First-principles data

Formula	Space group	System	Functional	Remark	Result	observed
BaMg₂Bi₂	I4/mmm	-	r2SCAN+rVV10	-	compression modulus 36 GPa	-
KBiO₃	Pnma	-	BEEF-vdW	-	average volume per atom 17 Å³/atom	-
LiMgMnV₆O₁₂	Imma	-	DFT-HSE06	-	formation enthalpy -2.7 eV/atom	-
BaRh₂Sn	P6₃/mmc	(0001)-oriented surface, different surface termination	DFT-r2SCAN	-	E_surf 0.8 J/m2	-
SiTe3	Pnma	-	r2SCAN+rVV10	-	formation enthalpy 0.0 eV/atom	-
Zn₇Ga₂	P-31m	(2-1-11)-oriented surface	DFT-r2SCAN	on (2−1−11), next to Zn	dissociation barrier of adsorbed H₂O (r2SCAN) 1.19 eV; E_a(H₂O(g) dissociative adsorption, r2SCAN) 0.98 eV; r2SCAN energy of H₂O fragments coadsorbed on neighboring sites 0.21 eV; r2SCAN saddle-point energy for H₂O dissociation 0.98 eV	-
BiMgTe	R-3m	(0001)-oriented surface	DFT-r2SCAN	-	E_surf 0.1 J/m2	-
Ti₅CN₄	I4/m	-	DFT-r2SCAN	-	shear modulus 203 GPa; tensile modulus 494 GPa	Ti5CN4 (alloy, Fm-3m): Young's modulus = 451 GPa (298 K, sound velocity)
Ba₄Mn₄MoO₃(PO₄)(P₂O₇)₃	P1	-	r2SCAN+U	-	ρ 4.26 g/cm³; E_compound − E_competing phases 35 meV per atom	-
Pb₂Si₂₃O₄₇(O₂)	P1	-	DFT-r2SCAN	-	formation enthalpy -2.8 eV/atom	-
TaNb₂O₃	P4/mmm	-	DFT-r2SCAN	-	net magnetic moment μ 0.0 μB per atom	-
Sc₁₅Zr₂₁B₄C₃₆	Cm	(001)-oriented surface	RPBE	-	ΔE_ads of undissociated H₂O at the RPBE level -0.46 eV	-
Zn₁₅Sn(CN₂)₁₆	C2	-	r2SCANh	-	ρ 3.43 g/cm³; E_compound − E_competing phases 24 meV per atom	-
pyrite-type MgO₂	-	-	r2SCAN+rVV10	-	formation enthalpy -1.9 eV/atom	formation enthalpy = -148.9 kcal/mol (298 K)
Cs3Ta14W8Sn2Sb4	C2/m	-	r2SCAN+rVV10	-	net magnetic moment μ 0.0 μB per atom	-
SnGeCl₂F₄	Cm	-	optB86b-vdW	-	formation enthalpy -2.0 eV/atom	-
Ti₂Co₂Sb₂H	P-42m	without spin polarization	r2SCAN+rVV10	-	ρ 7.49 g/cm³; cohesive energy of the solid 4.41 eV/atom	-
NbMo₄ReSi₂	P-4m2	H at an interstitial site (Hᵢ)	DFT-r2SCAN	-	H binding energy (one added atom) -0.98 eV; V(host + one H atom) − V(host) 3.4 Å³; M_tot(host cell + one H atom) − M_tot(host cell) 0.00 μB	-
Ra₄RuO₆	I4/mmm	-	DFT-r2SCAN	-	ρ 8.78 g/cm³; E_compound − E_competing phases 8 meV per atom; cohesive energy of the solid 4.95 eV/atom; DOS at E_F 0.21 per eV per atom	-
Pb₆Sc₇Hf₈N₁₂	C2/m	-	DFT-r2SCAN	-	average volume per atom 16 Å³/atom	-
Fe₁₁O₁₂	P-1	-	r2SCAN+U	-	average volume per atom 10 Å³/atom	-
Ta₂BC	Cmcm	-	DFT-PBEsol	-	formation enthalpy -0.7 eV/atom	-
V₁₇S₃₂	C2/m	-	DFT-r2SCAN	-	average volume per atom 18 Å³/atom	-
MnTe	P4/nmm	-	r2SCAN+rVV10	-	maximum local moment m_max 4.19 μB; J_s 0.00 T; FM stabilisation energy against the most favourable competing order -340.2 meV per magnetic atom	MnTe (NiAs type, P63/mmc): ordered moment = 5 μB (for Mn)